First-principles data

1. L10 NiZn (space group P4/mmm): PET-OMAD-S (machine-learned potential) (remark: without LO-TO splitting) highest phonon wavenumber at q = 0 (without LO–TO splitting) 264 cm^-1
2. SnCdSe2, 2D sheet: SCAN calculated minimum vertical band gap 2.004 eV
3. CsH2SbO4 (space group P21), biaxial ε∥ = -0.75%, (001) plane: DFT-PBE E(ε) − E(0) 0.345 meV atom⁻¹, ⟨σ∥⟩ (tension positive) -0.248 GPa
4. L10 NiFe: LDA (VWN) density of states within about 0.2 eV of the Fermi energy 0.681 states/eV per atom, mean carrier speed at the Fermi energy 4.172 10⁵ m/s, spin polarization ratio near the Fermi energy -23.62 %, largest atomic spin magnetic moment 2.474 μ_B; vs expt.: NiFe (alloy, Fm-3m): ordered moment = 2.6 μB (for Fe, neutron diffuse scattering)
5. YTaO4 (space group Cmmm), at 7.5 GPa: DFT-r2SCAN calculated minimum vertical band gap 3.215 eV; vs expt.: YTaO4 (C2/c) at ambient pressure: optical gap = 5.0 eV (single crystal, absorption edge from Tauc plots of polarized transmittance)
6. SiO2 (space group P6222), +2% biaxial strain in the (10-10) plane, other dimensions held: SCAN E(ε) − E(0) 10.56 meV atom⁻¹, ⟨σ∥⟩ (tension positive) 6.414 GPa
7. cubic perovskite barium titanate, uniaxially strained by +2% along [001]: GLLB-SC (remark: doubtful) hole conductivity effective mass (directional harmonic mean) 1.247 m0
8. triiron silicide (space group Fm-3m), under 20 GPa: DFT-PBEsol density of states within about 0.2 eV of the Fermi energy 0.905 states/eV per atom, mean carrier speed at the Fermi energy 1.680 10⁵ m/s, spin polarization ratio near the Fermi energy 45.61 %, largest atomic spin magnetic moment 2.341 μ_B; vs expt.: Fe3Si (Fm-3m) at ambient pressure: ordered moment = 2.4 μB (for Fe)
9. Al3P2Sb (space group P3m1): DFT-PBE calculated E_gap 0.38 eV
10. Y2Al5GaN8 (space group P4/mmm): DFT-PBEsol atomic volume 10.4 Å³ per atom
11. bismuth antimonate (space group Cmmm), uniaxially strained by +1.6% along [010]: TPSS E(ε) − E(0) 2.347 meV atom⁻¹, applied uniaxial stress (σ > 0 for tension) 3.333 GPa
12. BaSrTiPbO6 (space group Pmm2), biaxial ε∥ = +1.6%, (001) plane: TPSS (remark: doubtful) hole conductivity effective mass (directional harmonic mean) 1.190 m0
13. RuCoCdAl (space group P4mm): MACE-MPA-0 (machine-learned potential) (remark: without LO-TO splitting) highest phonon wavenumber at q = 0 (without LO–TO splitting) 246 cm^-1
14. CsBa2AsBr2 (space group P-6m2), biaxial ε∥ = -0.75%, (0001) plane: DFT-HSE06 calculated minimum vertical band gap 1.504 eV
15. LiVAs2O7 (space group P21): PBE+U atomic volume 13.7 Å³ per atom
16. Ga2AlN3 (space group P3m1), biaxial ε∥ = +1%, (11-20) plane: HSE06@PBE calculated E_gap 3.57 eV; vs expt.: Ga2AlN3 (alloy, P63mc): band gap = 4.09 eV (film, photoluminescence peak)